Simulation summary

RuIr (space group P4/mmm) | DFT-PBEsol | bulk resistivity × MFP, basal plane 3.869 10⁻¹⁶ Ω m² | bulk resistivity × MFP, c direction 4.050 10⁻¹⁶ Ω m² | isotropic Poisson ratio (VRH) 0.227 | longitudinal wave speed c_L in a polycrystal 6.265 km/s | polycrystalline transverse sound velocity 3.723 km/s | Θ_D (elastic) 513.3 K
cubic ReO3 (space group Pm-3m), +2.4% biaxial strain in the (001) plane | rev-vdW-DF2 | cell volume per atom 14 A^3/atom [experimental value: unstrained ReO3 (Pm-3m): volume 13.02 Å³/atom (diffraction)]